When PtBi in Pm-3m is calculated with GGA-PBEsol, the average DOS within approximately ±0.2 eV of the Fermi level is 0.418 states/eV per atom, the G_Hill is 21.74 GPa, the Hill-averaged Young's modulus is 61.78 GPa, the relative energy E_rel (reference: P63/mmc structure) is 231.4 meV/atom, the Poisson's ratio νH in the Hill approximation is 0.421 and the longitudinal sound velocity vl (polycrystalline) is 3.151 km s⁻¹.
When a 2D form of PbSnO2 (+1.5% uniaxial strain along a shortest lattice vector, other dimensions held) is calculated with GGA-PBEsol, the strain energy per atom is 0.696 meV/atom and the 2D uniaxial stress σ (positive in tension) is 0.484 N/m.
Experiment gives unstrained Cs2LiYCl6 (Fm-3m) a band gap of 7.5 eV (estimate from optical spectroscopy). We ran HSE06@PBE on CLYC (Cs2LiYCl6) (-0.5% biaxial strain in the (110) plane) and found that its calculated band gap is 6.5 eV.
We ran GGA-PBE on HfTiC in R3m (-0.5% biaxial strain in the (0001) plane) and found that its calculated band gap is 0.0 eV.
When Sn2GeSiO8 in P2/m is calculated with GGA-PBEsol, the shortest Ge–neighbor distance in the first coordination shell is 1.888 Å and the distance from germanium to the furthest atom in its first coordination sphere is 1.927 Å.
When ScBiTi2O6 in P4/mmm is calculated with r²SCAN (remark: doubtful: it includes the strain energy of another functional's geometry), the formation enthalpy is -2.5 eV atom⁻¹.
We ran PBE+U on Tl4MnFe3O8 in C2/m and found that its net magnetization is 0.1 μ_B/atom.
When HfVN2 in P-3m1 is calculated with PW91, the net magnetization is 0.3 μ_B/atom.
When Ge3Si3C in Cm (+2% uniaxial strain along [001]) is calculated with GGA-PBEsol, the distance from silicon to the furthest atom in its first coordination sphere is 2.453 Å.
When YInN2 in R-3m is calculated with GGA-PBEsol, the calculated band gap is 1.7 eV.
Experimentally, KNbO3 (orthorhombic, Amm2) at ambient pressure has a density of 4.617 g/cm³. We ran GGA-PBEsol on rhombohedral KNbO3 in R3m (at 2 GPa) and found that its a-axis lattice constant is 5.632 Å, its cell parameter along the c axis is 6.913 Å, its ρ is 4.721 g cm⁻³ and its mean nearest-neighbour distance is 2.072 Å.
We ran GGA-PBE on Sc2InHf2N5 in R-3m (at 3 GPa) and found that its volume change is -2.018 %.